Calculations on MgCu2SiSe4 (Pmn21) (-1.2% uniaxial strain along [010]) with HSE06 yield a calculated E_g of 2.1 eV.

Calculations on Li₃CuCl₄ (I4̄2m) with HSE06 yield an average electron effective mass of 0.46 m_0.

Calculations on wurtzite CdSe (P6₃mc) (+1% (101̄0) biaxial strain) with PBEsol yield a lowest q = 0 optical phonon frequency ν_opt (minus sign if imaginary) of 32.55 1/cm, an average κ_L at 300 K of 7.620 W/m-K, a κ_L (⊥ c, 300 K) of 7.366 W/m-K, a c-axis component of the lattice thermal conductivity tensor at 300 K of 8.127 W/m-K and a directionally averaged lattice thermal conductivity at 300 K without isotope scattering of 7.794 W/m-K. Measurements on unstrained CdSe (P63mc) find a thermal conductivity of 9 W/(m K) (300 K, approximate). Measurements on unstrained CdSe (hexagonal, point group 6mm, P63mc) find a thermal conductivity of 6.2 W/(m K) (single crystal, in the basal plane, 293 K) and a thermal conductivity of 6.9 W/(m K) (single crystal, along c, 293 K).

Calculations on Rb₂Na₂HgP₂ (R3̄m) with PBEsol yield an elastic stiffness coefficient c33 of 42.23 GPa, an elastic stiffness coefficient c44 of 2.42 GPa, a Poisson's ratio (Hill) of 0.377 and an isotropic aggregate V_P of 2.671 km s⁻¹.

Calculations on ZnN₂F₂ (C2/m) (under 1 GPa) with HSE06+D3(BJ) (remark: doubtful; without LO-TO splitting) yield a maximum zone-center phonon frequency (no LO-TO splitting) of 2487 1/cm.

Calculations on TiCuAl₂ (R3m) with HSE06 yield a lowest q = 0 optical phonon frequency ν_opt (minus sign if imaginary) of 109.0 1/cm.

With r²SCAN, we obtain for MgMoO₄ (Cmcm) a lattice constant a of 5.738 angstrom, a lattice parameter b of 8.608 angstrom, a c of 6.328 angstrom, a crystallographic density D_x of 3.916 g/cc and a mean distance to the closest neighbouring atom of 1.813 angstrom.

With PBEsol, we obtain for LaAlSeS (Pm) a volume per atom of 22 Å3/atom.

With MACE-MPA-0 (machine-learned potential), we obtain for Zr₄PdAg₃ (P4/mmm) a bulk modulus B_0 of 106 GPa.

Calculations on InGaP₂ (Cmmm) (under 1.5 GPa) with r²SCAN yield a calculated smallest valence-to-conduction band gap at the same k-point of 1.437 eV. Experimentally, Ga0.5In0.5P (alloy, F-43m) at ambient pressure has a band gap of 1.92 eV (298 K, totally disordered alloy, near 1:1 Ga:In).

With MACE-MPA-0 (machine-learned potential), we obtain for Zr₄N₃O (Cmmm) an enthalpy of formation of -1.9 eV atom⁻¹.

With r²SCAN, we obtain for SrPdCu₄ (F4̄3m) a near-Fermi-level density of states (DOS, window half-width ≈ 0.2 eV) of 0.214 states/eV per atom.

Calculations on LiTaIrIn (F4̄3m) with PET-OMat-S (machine-learned potential) yield an enthalpy of formation of -0.4 eV atom⁻¹.

With PBEsol+U, we obtain for CsLiPtF₆ (P312) a volume per atom of 18 Å3/atom.

Calculations on Ag₂AuTlTiSe₄ (P4̄2m) with r²SCAN yield a volume per atom of 28 Å3/atom.

Calculations on TaV₅Rh₂ (P4̄m2) with PBEsol (remark: without LO-TO splitting) yield a maximum zone-center phonon frequency (no LO-TO splitting) of 345 1/cm.

Calculations on ZrTi₂Pt₃GeSi₂ (Cm) with HSE12s yield a volume per atom of 18 Å3/atom.

With rMS-RPBEl, we obtain for In2Ga2PAs3 (P3m1) (at 6 GPa) a calculated smallest valence-to-conduction band gap at the same k-point of 0.168 eV.

Calculations on RbCa₃ZnPAs₂ (Pmm2) with r²SCAN (remark: doubtful) yield a hole eff. mass (directional harmonic avg.) of 0.801 m_0.

With PBEsol, we obtain for chalcopyrite MgGeP₂ an enthalpy of formation of -0.3 eV atom⁻¹.

With HSE06, we obtain for CaZn₂N₂ (P3̄m1) a volume per atom of 12 Å3/atom.

With LDA (VWN), we obtain for VS₂ (R3̄m) a near-Fermi-level density of states (DOS, window half-width ≈ 0.2 eV) of 0.820 states/eV per atom, a ⟨v_F⟩ of 2.662 10⁵ m/s and a largest single-site spin moment (m_max) of 0.001 Bohr magnetons.

With PBEsol+D3(BJ), we obtain for Ca₂H₂BrI (P4mm) (remark: doubtful: it relaxed to a cell whose proportions differ from the given one's by over 8%) an enthalpy of formation of -1.7 eV atom⁻¹.

With vdW-DF3-opt1, we obtain for Nb₃In (P4/mmm) (remark: doubtful) a ⟨v_F⟩ of 3.213 10⁵ m/s.

Calculations on Mg₂Ir₃Sb (P3̄m1) with PET-MAD-S 1.6 (machine-learned potential) yield a polycrystalline shear modulus in the Voigt-Reuss-Hill approximation of 84.04 GPa, an aggregate Young's modulus Y (VRH) of 213.7 GPa, an elastic stiffness coefficient c11 of 278.7 GPa, an elastic stiffness coefficient c12 of 98.90 GPa, an elastic stiffness coefficient c13 of 85.99 GPa and an elastic stiffness coefficient c33 of 302.4 GPa.

With PET-OMat-S (machine-learned potential), we obtain for InB₄P₄Sb (I4̄) a bulk modulus B_0 of 116 GPa.

Calculations on VCoSi (P6̄2m) with HLE17 yield a total magnetic moment per atom of 0.7 Bohr magnetons per atom.

Calculations on AgInTe₂ (P4̄m2) with LAK yield an enthalpy of formation of -0.4 eV atom⁻¹. Measurements on AgInTe2 (I-42d) find a formation enthalpy of -123 kJ/mol, or -0.3187 eV/atom.

Calculations on Pd₅Sn (C2/m) with r2SCAN+SOC yield a near-Fermi-level density of states (DOS, window half-width ≈ 0.2 eV) of 0.613 states/eV per atom.

With r²SCAN, we obtain for YTiSe (P4/nmm) a near-Fermi-level density of states (DOS, window half-width ≈ 0.2 eV) of 0.399 states/eV per atom, a spin polarization near E_F of -40.00 % and a largest single-site spin moment (m_max) of 0.747 Bohr magnetons.

Calculations on CuAgTe₄O₁₀ (P1̄) with r2SCAN+D3(BJ) yield a bulk modulus B_0 of 45 GPa.

Calculations on Ba₂BiNbO₆ (R3̄) with HISS yield a calculated smallest valence-to-conduction band gap at the same k-point of 3.685 eV. Measurements on Ba2BiNbO6 (double perovskite, R-3) find a smallest direct gap of 3.24 eV (film, UV-vis transmission and reflection).